Crystal & Symmetry & Functional & Volume [Å³ per atom] & experiment \\
\hline
SbF3 & Ama2 & r2SCAN meta-GGA & 16 & volume 16.76 Å³/atom (diffraction) \\
indium(III) arsenide & - & revPBE+D3 & 28 & volume 27.79 Å³/atom (diffraction) \\
silver(I) phosphate & P-43n, #218 & r2SCAN meta-GGA & 14 & volume 13.68 Å³/atom (diffraction) \\
hexagonal cadmium(II) selenide & - & HSE06+D3 & 28 & volume 28.05 Å³/atom (diffraction) \\